Simulation summary

| Crystal | Symmetry | experimental value | Theory | Remark | Result |
|---|---|---|---|---|---|
| Rb4Fe2S5 | P-1 | - | DFT-HSE06 | - | calculated least direct gap 2.56 eV |
| Y2SmLi3S6 | C2/m, #12 | - | DFT-HSE06 | 4f levels left out | calculated least direct gap 3.32 eV |
| BHSe | C2/m, #12 | - | DFT-HSE06 | - | calculated least direct gap 3.30 eV; calculated band gap with spin-orbit coupling 3.22 eV |
| TaSbO5 | C2/c, #15 | - | DFT-HSE06 | - | calculated least direct gap 4.77 eV; calculated band gap with spin-orbit coupling 4.39 eV; calculated least direct gap with spin-orbit coupling 4.76 eV |
| MnAgSe2 | Pm, #6 | - | DFT-r2SCAN | - | calculated least direct gap 0.59 eV |
| Ba3P4O13 | P1, #1 | - | DFT-HSE06 | - | calculated least direct gap 7.14 eV; calculated band gap with spin-orbit coupling 7.14 eV |
| K2Cu5(OH)4Cl8·2H2O | Pc, #7 | - | DFT-HSE06 | - | calculated least direct gap 2.99 eV |
| RuNaKO4 | P21/m, #11 | - | DFT-HSE06 | - | calculated least direct gap 2.64 eV |
| RhPd3Na3O8 | C2/m, #12 | - | DFT-HSE06 | - | calculated least direct gap 1.45 eV; calculated band gap with spin-orbit coupling 0.92 eV; calculated least direct gap with spin-orbit coupling 1.41 eV |
| PuK2RbBr6 | P21/c, #14 | - | r²SCAN+U | - | calculated least direct gap 2.04 eV; calculated band gap with spin-orbit coupling 1.86 eV |
| V2PbO6 | Pnma, #62 | band gap 2.6 eV | DFT-HSE06 | - | calculated least direct gap 3.46 eV; calculated band gap with spin-orbit coupling 3.31 eV; calculated least direct gap with spin-orbit coupling 3.41 eV |
| Sr4NaF10 | C2/m, #12 | - | DFT-HSE06 | - | calculated least direct gap 3.44 eV |
| ScLiRb2Br6 | Fm-3m, #225 | - | DFT-HSE06 | - | calculated least direct gap 4.34 eV; calculated band gap with spin-orbit coupling 4.24 eV; calculated least direct gap with spin-orbit coupling 4.24 eV |
| TlBiS2O8 | R-3, #148 | - | DFT-r2SCAN | - | calculated least direct gap 4.78 eV; calculated band gap with spin-orbit coupling 3.60 eV |
| VP4O12 | Pbcn | - | DFT-HSE06 | - | calculated least direct gap 2.94 eV |
| BiSrNa | P-62m, #189 | - | DFT-HSE06 | - | calculated least direct gap 0.79 eV; calculated band gap with spin-orbit coupling 0.28 eV; calculated least direct gap with spin-orbit coupling 0.28 eV |
| YLuO3 | C2, #5 | - | DFT-r2SCAN | - | calculated least direct gap 4.41 eV |
| SrCs2Br2Cl2 | I4/mmm, #139 | - | DFT-HSE06 | - | calculated least direct gap 5.78 eV; calculated band gap with spin-orbit coupling 5.62 eV; calculated least direct gap with spin-orbit coupling 5.62 eV |
| RbBe2BO3F2 | R-3c, #167 | RbBe2BO3F2 (R32): optical gap 8.18 eV (UV absorption edge) | DFT-HSE06 | - | calculated least direct gap 7.93 eV; calculated band gap with spin-orbit coupling 7.93 eV |
| PuY3K3S8 | R-3m, #166 | - | DFT-HSE06 | - | calculated least direct gap 2.18 eV |
| ZnSr2SbAs | P21/m, #11 | - | r²SCAN+rVV10 | - | calculated least direct gap 0.82 eV; calculated band gap with spin-orbit coupling 0.58 eV |
| IrAt3 | C2/m, #12 | - | DFT-HSE06 | - | calculated least direct gap 1.94 eV; calculated band gap with spin-orbit coupling 0.67 eV; calculated least direct gap with spin-orbit coupling 0.95 eV |
| Ba3Bi2(PO4)4 | C2/c | - | DFT-HSE06 | - | calculated least direct gap 5.54 eV; calculated band gap with spin-orbit coupling 4.75 eV; calculated least direct gap with spin-orbit coupling 4.75 eV |
| NiFr2Se2 | Immm, #71 | - | DFT-HSE06 | - | calculated least direct gap 2.46 eV; calculated band gap with spin-orbit coupling 1.97 eV; calculated least direct gap with spin-orbit coupling 2.41 eV |